Calculated properties

bcc elemental iron (001), 18.5 Å film by DFT-PBEsol -> calculated band gap 0.00 eV; vs experiment: bulk Fe (Im-3m): band gap = 0 eV (a metal, no gap)
monoclinic ordered GeS0.2Te0.8 (010) (#8), 6.2 Å film by DFT-PBE -> calculated band gap 0.70 eV
tetragonal ordered AlAs0.5P0.5 (#115) by r2SCAN+D3(BJ) -> calculated band gap 1.58 eV
cubic HfSn3C4 (#215) by DFT-HSE06 -> calculated band gap 2.76 eV
triclinic Cs4Ga3BSe12 (#1) by mBJ -> calculated band gap 2.45 eV
AlBN2 (Cm) by HSE06@PBE -> calculated band gap 3.70 eV
tetragonal ordered KBr0.5I0.5 (110) (#123), 5.9 Å film by PBE+rVV10L -> calculated band gap 3.29 eV
WSeTe (P63mc), sheet, 3 layers by HSE06@PBE (remark: doubtful: the step to a band edge, which was taken from another method's bands, may not hold here) -> calculated band gap 0.75 eV
orthorhombic CuAgO (#67) by DFT-HSE06 -> calculated band gap 1.49 eV
HfZrNb2N4 (Pmm2) by DFT-PBE -> calculated band gap 0.00 eV
Cd4Se3Te (Cm) by SCAN -> calculated band gap 0.75 eV
SnSSe, 2D form by DFT-HSE06 -> calculated band gap 1.69 eV
Bi2Sb4Te5Se4, 2D form by DFT-HSE06 -> calculated band gap 0.97 eV
anatase titanium(IV) oxide by DFT-PBE -> calculated band gap 2.12 eV; vs experiment: band gap = 3.2 eV (anatase, bulk)
monoclinic ordered CoGe0.25Si0.75 (#6) by DFT (LDA) -> calculated band gap 0.00 eV
β-LiAsSe2 (010), 10.8 Å film by DFT-PBEsol -> calculated band gap 0.76 eV; vs experiment: bulk LiAsSe2 (Cc): optical gap = 1.06 eV (at an unstated temperature)
trigonal SrCd2As2 (0001) (#164), 7.3 Å film by DFT-PBE (remark: doubtful: the gap is so narrow that the bands may be crossed or inverted) -> calculated band gap 0.12 eV
ordered NbSTe0.25Se0.75, 2D form by DFT-PBEsol -> calculated band gap 0.00 eV
orthorhombic lanthanum orthotantalate (010) (#36), 22.0 Å film by DFT-PBE -> calculated band gap 3.24 eV
hexagonal Na3Sb (P63/mmc), (0001) surface, 14.2 Å film by DFT-PBEsol -> calculated band gap 0.54 eV; vs experiment: Na3Sb (hexagonal, Na3As type, P63/mmc): band gap = 1.1 eV (n-type)
InAl2GaO6 (R3) by DFT (LDA) -> calculated band gap 3.26 eV
tetragonal lithium cobaltate (110) (#123), 8.3 Å film by DFT-PBE -> calculated band gap 0.00 eV
rhombohedral germanium(II) selenide (#160) by GW (G0W0@PBE) -> calculated band gap 0.66 eV; vs experiment: GeSe (Pnma): band gap = 1.0 eV (single crystal, optical absorption)
cubic HfNF (110) (#216), 16.3 Å film by AM05 -> calculated band gap 3.36 eV